Simulation summary

Ga4NP2As in P3m1
functional: HSE06
electronic DOS in a window of about ±0.2 eV centered on the Fermi energy: 0.036 states/eV per atom

ZnRuBaP, (100) film, ~8 Å thick, indexed on the ordered crystal's axes, outermost Ru replaced by Ni
functional: HSE06
workfunction: 2.42 eV

tetragonal Al2Ru in I4/mmm, point defect Re(Al), 1-in-18 replacement
functional: r2SCAN+rVV10
substitutional energy: 2.37 eV

trigonal Ta3Ba2NaO9 in P-3m1, point defect V(Ba)⁰, supercell size: 30 atoms
functional: r²SCAN
electronic DOS in a window of about ±0.4 eV centered on the Fermi energy: 0.170 states/eV per atom

trigonal Ga4Zr8CN3 in P-3m1, point defect Ga(Zr)⁰ (site 3 of 4), supercell size: 48 atoms
functional: r2SCAN+SOC
electronic DOS in a window of about ±0.4 eV centered on the Fermi energy: 0.338 states/eV per atom

LaYCu2S2Te2 in Pc
functional: r²SCAN
bulk elastic modulus: 66 GPa

monoclinic Al6GaIn3As6Sb4 in C2
functional: PET-OMat-S+D3(BJ) (machine-learned potential)
aggregate compressional wave velocity V_P: 4.564 km/s
S-wave velocity of the polycrystalline material: 2.503 km/s
Debye temperature (elastic): 277.1 K

ScTi2PtN in I4/mcm, (100) surface, 5.7 Å film
functional: r²SCAN
electronic DOS in a window of about ±0.2 eV centered on the Fermi energy: 0.724 states/eV per atom

Sr2CdAs2 in Cmc21
functional: r2SCAN+D3(BJ)-ATM
calculated minimum vertical band gap: 1.019 eV

monoclinic SnZrS4 in Cm, sheet, 4-layer-thick film
functional: r2SCAN+D3(BJ)
calculated band gap: 0.56 eV

trigonal Ga2Zn2YSr in P-3m1
functional: HSE06
electronic DOS in a window of about ±0.4 eV centered on the Fermi energy: 0.310 states/eV per atom

TiV2C2 in Immm, (010) surface, 6.0 Å film
functional: r²SCAN
surface energy γ: 2.34 J/m2

tetragonal TlFe2S2 in I4/mmm
functional: r²SCAN
lattice parameter along the a axis: 3.652 angstrom
length of lattice vector c: 13.05 angstrom
lab value: a = 3.755, c = 13.35 Å (X-ray diffraction)

Zn3TiZr2, (101) film, film thickness ~12 Å, {310}-oriented with respect to the parent cubic axes, Mg in place of the outermost Zn
functional: PBEsol
workfunction: 3.44 eV

tetragonal Al2PdIr2FeTi2 in P-4m2, point defect Fe(Al)⁰, 32-atom simulation cell, with respect to the elemental phases
functional: MACE-MPA-0 (machine-learned potential)
defect formation energy: 1.73 eV

cubic GaNiPdTi(110) in F-43m, film thickness 8.5 Å
functional: PBEsol
electronic DOS in a window of about ±0.2 eV centered on the Fermi energy: 0.759 states/eV per atom

NaBa2Ni3O6 in Fmmm, neutral Ba vacancy (8-fold site), 24-atom cell, from the pure elements
functional: r²SCAN
remark: doubtful
defect formation energy: 7.18 eV

cubic Tl3AlAu4Ti4 in P-43m
functional: PBEsol
electron band mass: 0.62 m₀

rhombohedral PtNiF6 in R-3, point defect Cu(i)⁰, 32-atom simulation cell, with respect to the elemental phases
functional: SCAN
remark: doubtful: it includes the strain energy of another functional's geometry
defect formation energy: 2.26 eV

monoclinic RuZr5(100) in C2/m, film thickness 20.5 Å
functional: r2SCAN+SOC
remark: doubtful: it includes the strain energy of another functional's geometry
surface energy γ: 1.61 J/m2

tetragonal Al5Co4Ta(101) in P4/mmm, film thickness 8.3 Å
functional: LDA
remark: doubtful: it includes the strain energy of another functional's geometry
surface energy γ: 3.07 J/m2

tetragonal AlPt2TiSr in I-4m2, point defect V(Sr)⁰, 25-atom simulation cell, with respect to the elemental phases
functional: r2SCAN+D3(BJ)
defect formation energy: 3.60 eV

Au3In2Bi2 in C2/m, (001) surface, 5.7 Å film
functional: optB88-vdW
calculated band gap: 0.00 eV

tetragonal Al3Ru4Ti in I4/mmm
functional: r²SCAN
lattice parameter along the a axis: 4.256 angstrom
length of lattice vector c: 11.97 angstrom

K2TiFeO6 in P4mm
functional: HSE06
electronic DOS in a window of about ±0.4 eV centered on the Fermi energy: 0.091 states/eV per atom
degree of spin polarisation around E_F: 39.67 %
maximum spin magnetic moment on a single atom: 2.472 Bohr magnetons

tetragonal SnTi3(100) in I4/mmm, film thickness 4.0 Å
functional: PBEsol
electronic DOS in a window of about ±0.2 eV centered on the Fermi energy: 1.279 states/eV per atom

tetragonal Al6Ni2Rh3Pt in I4mm
functional: PBEsol
formation energy: -0.92 eV/atom

rhombohedral Zn2HgMgTe4 in R3m, point defect In(Zn) (site 2 of 2), 1-in-8 replacement
functional: PBEsol
calculated HOMO-LUMO gap: 0.000 eV

BaMoO3 in P63/mmc, neutral Mo interstitial, 40-atom cell
functional: r²SCAN
largest atomic shift in the host crystal: 0.985 angstrom

trigonal La3P2S(11-20) in P-3m1, film thickness 10.5 Å
functional: PBEsol
electronic DOS in a window of about ±0.2 eV centered on the Fermi energy: 0.243 states/eV per atom

tetragonal Pt3Co in I4/mmm
functional: vdW-DF2
electronic DOS in a window of about ±0.4 eV centered on the Fermi energy: 1.317 states/eV per atom
degree of spin polarisation around E_F: -23.96 %
maximum spin magnetic moment on a single atom: 1.770 Bohr magnetons
lab value: Pt3Co (Pm-3m): ordered moment = 1.64 μB (for Co, polarized neutron diffraction)

monoclinic Zn5Cu4Ba2 in C2/m
functional: HSE06
electronic DOS in a window of about ±0.4 eV centered on the Fermi energy: 0.392 states/eV per atom